Simulation summary

RbSrBO3 [P213] by an estimate of Ce³⁺'s light (r2SCAN+U ΔSCF and a learned potential's force constants, scaled to measurement) → estimated Ce³⁺ 5d→4f emission energy 2.60 eV
barite-type rubidium perchlorate by HSE06 hybrid DFT → theoretical bandgap energy 8.00 eV
Pd5Sb3 [C2/c, no. 15] by r2SCAN meta-GGA → density 10.18 g cm⁻³, decomposition energy ΔE_d (compound minus competing phases) 64 meV atom⁻¹, E_coh 3.90 eV/atom, Fermi-level density of states 0.43 per eV per atom
lead monoxide (PbO) [I41/a, no. 88], (101)-oriented surface by r2SCAN meta-GGA → adsorption energy of the undissociated H2 molecule with the r²SCAN meta-GGA -0.10 eV
GeSi3C4 [P63mc, no. 186] by r2SCAN meta-GGA → net magnetization 0.00 Bohr magnetons per atom
neodymium tantalate (NdTaO4) [P21, no. 4] by r2SCAN meta-GGA → V/N 13.3 Å³ per atom; vs experimental value: NdTaO4 (C2/c): volume 13.12 Å³/atom (diffraction)
Os2SnSi3 [C2221, no. 20] by r2SCAN meta-GGA → modulus of elasticity in shear 91 GPa, E 233 GPa
Be2TeSe [Pna21, no. 33] by HSE06+D3 → V/N 18.7 Å³ per atom